First-principles data

| Compound | Symmetry | Method | Result | measured |
|---|---|---|---|---|
| La$_3$CuGaSe$_7$ | P6$_3$, #173 | r2SCAN+rVV10 | La 5d contribution to N(E$_F$) in states per eV per La atom 0.090; La 4f contribution to N(E$_F$) in states per eV per La atom 0.076; Cu 3d contribution to N(E$_F$) in states per eV per Cu atom 0.81; Ga 4s contribution to N(E$_F$) in states per eV per Ga atom 0.009; Ga 4p contribution to N(E$_F$) in states per eV per Ga atom 0.026; Se 4p contribution to N(E$_F$) in states per eV per Se atom 0.60 | - |
| K2RuO3(OH)2 | P212121 | DFT (r2SCAN) | volume 14.0 Å3/atom | volume = 14.28 Å³/atom (diffraction) |
| MgPdAu2 | P4/mmm | DFT (r2SCAN) | real part of the dielectric constant at a wavelength of 633 nm -13; Im(ε) at 633 nm 16 | - |
| CaPa$_2$F$_{11}$ | Ibam, #72 | hybrid DFT (HSE06) | calculated energy band gap 0.15 eV | - |